First-principles data

Formula & Symmetry & System & Method & Remark & Mean atomic volume [Å^3/atom] & experimental value \\
\hline
MnFePd3Ni3 & Pmm2, No. 25 & under uniaxial strain of +2.4% in the [001] direction & PBEsol & - & 12.6 & - \\
InGaSe2 & I222, No. 23 & - & PBE & - & 26.6 & - \\
FeNiCl4 & C2/m & - & rev-vdW-DF2 & - & 20.1 & - \\
Hf2CrCN2 & I4/mmm, No. 139 & - & PBEsol & not the ground state & 10.8 & - \\
MgSnO2 & P4mm, No. 99 & - & LDA & - & 16.7 & - \\
Hf5Zr2C7 & C2/m, No. 12 & (100) in-plane biaxial strain of -2% & PBEsol & - & 12.0 & - \\
Tl2WCl6 & Fm-3m, No. 225 & - & PET-OMAD-S (machine-learned potential) & - & 25.2 & - \\
D022 VPd3 & I4/mmm & - & PBEsol & - & 14.0 & volume 14.34 Å³/atom (diffraction) \\
Na2NiF6 & Fm-3m, No. 225 & - & vdW-DF-cx & - & 12.3 & - \\
lithium metagallate & P63/mmc, No. 194 & - & PET-MAD-S 1.6+D3(BJ) (machine-learned potential) & - & 10.6 & LiGaO2 (Pna21): volume 10.75 Å³/atom (diffraction) \\
silver(I) orthoborate & R32, No. 155 & under uniaxial strain of -2.4% in the [0001] direction & LDA & - & 12.3 & unstrained Ag3BO3 (R32): volume 13.59 Å³/atom (diffraction) \\
K4PbP2 & R-3m & - & PBEsol & - & 37.0 & - \\
MgZn3SnO6 & R3m, No. 160 & under uniaxial strain of -0.5% in the [1-100] direction & PBE & - & 12.3 & - \\
In2SeS & P-6m2, No. 187 & - & LDA & - & 26.8 & - \\
platinum diantimonide & P-3m1, No. 164 & - & r2SCAN+rVV10 & - & 23.6 & PtSb2 (Pa-3): volume 22.28 Å³/atom (diffraction) \\
MnFe2Ni3 & P4/mmm, No. 123 & - & PBE & - & 11.3 & - \\